First-principles data

Crystal, Symmetry, System, Functional, Volume [A^3/atom], experiment
SrMoO4, I41/a, at 16 GPa, PET-OMat-S (machine-learned potential), 12.8, SrMoO4 (I41/a) at ambient pressure: volume = 14.71 Å³/atom (diffraction)
tetragonal CrCo3, I4/mmm, -, MEAM (force field), 11.1, -
trigonal SrBi2O6, P-31m, uniaxially strained by +3% along [11-20], MACE-MPA-0+D3(BJ) (machine-learned potential), 16.4, unstrained SrBi2O6 (P-31m): volume = 15.77 Å³/atom (diffraction)
rhombohedral samarium oxide fluoride, -, -, SevenNet-l3i5 (machine-learned potential), 14.6, -
CoAsO4, C2/m, -, rev-vdW-DF2, 10.5, -
hexagonal strontium diiodide, P6_3/mmc, -, SevenNet-l3i5 (machine-learned potential), 39.3, SrI2 (Pbca): volume = 41.18 Å³/atom (diffraction)
rock salt zinc telluride, -, -, DFT-HSE06, 23.6, ZnTe (F-43m): volume = 28.22 Å³/atom (diffraction)
rhombohedral Eu3SnZnTe5, R3m, biaxially strained by +3% in the (0001) plane, MACE-MPA-0 (machine-learned potential), 33.7, -
Hg2PoTe, P4/mmm, +1% uniaxial strain along [110], DFT-HSE06, 29.3, -
Nb3WS6, R3, -, DFT-r2SCAN, 17.8, -
tetragonal Ta7CrAu4, I4mm, -, PET-OMat-S (machine-learned potential), 17.5, -
cubic Ba2WInO6, Fm-3m, -, PET-MAD-S 1.6 (machine-learned potential), 14.1, -
Ba3ZnSe4, R-3c, -, DFT-PBEsol, 31.6, -
tetragonal Mg2Sc2Co, I4/mmm, under 8 GPa pressure, LAK, 18.6, -
In2Si2S5O, Cm, -, DFT-PBEsol, 20.1, -
monoclinic Mg3CdHgSeTe4, Cm, -, DFT (LDA), 32.0, -